{"formula": "SrHgO2", "sg": "P63/mmc", "experiment": "SrHgO2 (P3221): volume 20.14 Å³/atom (diffraction)", "xc": "DFT-PBE", "volume per atom [A^3/atom]": 20.9}
{"formula": "Pt₂ZnGa₃", "sg": "P4̄m2", "xc": "DFT-r2SCAN", "magnetization M [μ_B/atom]": 0.00}
{"formula": "BaAs2O6", "sg": "P-31m", "xc": "DFT-r2SCAN", "compression modulus [GPa]": 120}
{"formula": "dhcp Nd", "xc": "DFT-r2SCAN", "remark": "4f moments left out", "magnetization M [μ_B/atom]": 0.00}
{"formula": "VO₂(M1)", "sg": "P2₁/c", "experiment": "volume 9.84 Å³/atom (diffraction)", "xc": "DFT-PBE", "volume per atom [A^3/atom]": 9.9}
{"formula": "CoWI5", "sg": "Ama2", "xc": "r2SCAN+U+rVV10", "E_form [eV atom⁻¹]": -0.22}
{"formula": "CaV₂Cl₆", "sg": "P3̄1m", "xc": "r2SCAN+U", "E_form [eV atom⁻¹]": -1.97}
{"formula": "K₂HfIrO₆", "sg": "Fmmm", "xc": "DFT-r2SCAN", "maximum local magnetic moment [Bohr magnetons]": 1.01, "μ_0M [T]": 0.00, "FM stabilisation energy against the most favourable competing order [meV per magnetic atom]": -97}